formula, space group, case, theory, result, measured
TiNbVTaO8, #6, -, r2SCAN, formation energy -3.02 eV/atom, -
ZrTa2C3, P-3m1, "Hf substituting for Zr, 1 in 4", PBEsol, lattice constant a 3.186 Å; lattice constant c 7.815 Å; mean distance from the doped site to its 6 nearest neighbours 2.292 Å; change in volume per atom -0.336 %, -
Ag3AsS3, R3c, -, PBEsol, theoretical widest gap near the Fermi level 0.818 eV; theoretical gap between filled and empty levels 0.818 eV, "band gap 1.85 eV (proustite, powder, diffuse reflectance spectroscopy)"
Ga4Al2SbAs5, #8, -, PBEsol, mean distance from Sb to its 4 nearest neighbours 2.593 Å; mean distance from As to its 4 nearest neighbours 2.469 Å, -